First-principles data

β-Na2S2 in P63/mmc, No. 194 by HSE06 → theoretical energy gap 2.35 eV
cassiterite (SnO2) by HSE06 → theoretical energy gap 2.93 eV [experiment: band gap 3.6 eV (bulk)]
AgCd2GaSe4 in I-42m by HSE06 → theoretical energy gap 1.44 eV [experiment: AgCd2GaSe4 (phase not stated): band gap 1.7 eV (293 K, approximate value)]
RuFe3 in P-6m2, No. 187 by r2SCAN → theoretical energy gap 0.00 eV
γ-V2CoO6 in P-1, No. 2 by HSE06 → theoretical energy gap 2.92 eV
Al2Ca2SiO7 in P-421m, No. 113 by HSE06 → theoretical energy gap 6.09 eV [experiment: optical gap 5.74 eV (tetragonal, powder, host absorption edge, undoped, diffuse reflectance)]
Co4SrB4 in P42/n, No. 86 by r2SCAN → theoretical energy gap 0.00 eV
Th6Mn23-type Fe23Zr6 by r2SCAN → theoretical energy gap 0.00 eV
HgBi2O5 in Pbca, No. 61 by HSE06 → theoretical energy gap 1.26 eV
Sr2BaSb2O8 in R-3m, No. 166 by r2SCAN → theoretical energy gap 3.39 eV
V3Ba2O9 in P21, No. 4 by HSE06 → theoretical energy gap 3.29 eV
Er5Ge3N in P63/mcm, No. 193 by HSE06 (remark: 4f levels left out) → theoretical energy gap 0.00 eV
Y2P4O13 in C2221, No. 20 by HSE06 → theoretical energy gap 7.61 eV
Ga3ZnTi5 in P63/mcm, No. 193 by r2SCAN → theoretical energy gap 0.00 eV
Bi2Hf3Sb in Cmcm, No. 63 by optB86b-vdW → theoretical energy gap 0.00 eV
Al2Cs2Sb2O7 in P-3m1, No. 164 by r2SCAN → theoretical energy gap 4.02 eV
Sb2Se in P-3m1 by HSE06 → theoretical energy gap 0.00 eV
ZrTiC in Pmmn by r2SCAN → theoretical energy gap 0.00 eV
ScNaTe2 in R-3m, No. 166 by HSE06 → theoretical energy gap 1.46 eV [experiment: band gap 1.2 eV (powder, optical absorption)]
WMnCa2O6 in R3, No. 146 by HSE06 → theoretical energy gap 3.43 eV
C20H19O4NS in P1, No. 1 by HSE06 → theoretical energy gap 3.39 eV
Cs2SO4 in Pnma, No. 62 by HSE06 → theoretical energy gap 7.02 eV
wolframite-type NbScO4 by r2SCAN → theoretical energy gap 4.00 eV [experiment: optical gap 4.8 eV (from a fit with excitons, not a Tauc plot, at room temperature, by diffuse reflectance, on a powder)]
InMg2CuSe4 in I-42m, No. 121 by HSE06 → theoretical energy gap 1.90 eV